Computed values

According to BLYP, hexagonal chromium diboride [#191] (in the MoB2 lattice) has a magnetic moment per atom of 0.67 μB/atom. According to r2SCAN meta-GGA, orthorhombic LiSnVO4 [#74] has a magnetic moment per atom of 0.00 μB/atom. According to SCAN, CoAg [Pm-3m] has a magnetic moment per atom of 1.01 μB/atom. At the GGA-PBEsol level, NaVS2 [C2/m] (+3% biaxial strain in the (001) plane) shows a magnetic moment per atom of 0.00 μB/atom. At the HSE06 hybrid DFT level, TlBiCr2O6 [Pmm2] (on the lattice of TlBiMo2O6) shows a magnetic moment per atom of 0.42 μB/atom. According to SCAN, orthorhombic TaTiO4 [#47] has a magnetic moment per atom of 0.10 μB/atom. At the r2SCAN meta-GGA level, Ag4Cu3FeF12 [P-1] shows a magnetic moment per atom of 0.19 μB/atom. At the GGA-PBEsol level, orthorhombic Fe2CoPtNi4 [#25] (+3% uniaxial deformation along [010]) shows a magnetic moment per atom of 1.28 μB/atom. At the r2SCAN meta-GGA level, a freestanding sheet of copper dichloride (ε_yy = +3%, other strain components zero, y in-plane and ⊥ shortest lattice vector) (remark: doubtful) shows a magnetic moment per atom of 0.33 μB/atom. According to LAK, MnS [P4/nmm] (at 2 GPa) has a magnetic moment per atom of 0.75 μB/atom. At the r2SCAN meta-GGA level, cubic V4GaTe8 [#216] shows a magnetic moment per atom of 0.54 μB/atom. According to AM05, orthorhombic ZrMo3Fe3Ge6 [#35] (remark: not the ground state) has a magnetic moment per atom of 0.54 μB/atom. At the GGA-PBEsol level, orthorhombic FeCoPdCu [#47] (-1.5% biaxial strain parallel to (001)) shows a magnetic moment per atom of 1.21 μB/atom. At the GGA-PBEsol level, tetragonal Mn3Ni3Sn2 [#99] shows a magnetic moment per atom of 1.07 μB/atom. Experimentally, Ni1.5Mn1.5Sn (alloy, Fm-3m) has a saturation moment per atom of 1 μB (3 K, SQUID M(H) extrapolated from 7 T to zero field). According to GGA-PBE, orthorhombic MnCoPdNi [#25] ((001) biaxial strain, ε_∥ = -3%, ε_⊥ = 0) has a magnetic moment per atom of 1.55 μB/atom. At the rev-vdW-DF2 level, hexagonal MoVS4 [#187] (+2% uniaxial deformation along [1-100]) shows a magnetic moment per atom of 0.12 μB/atom.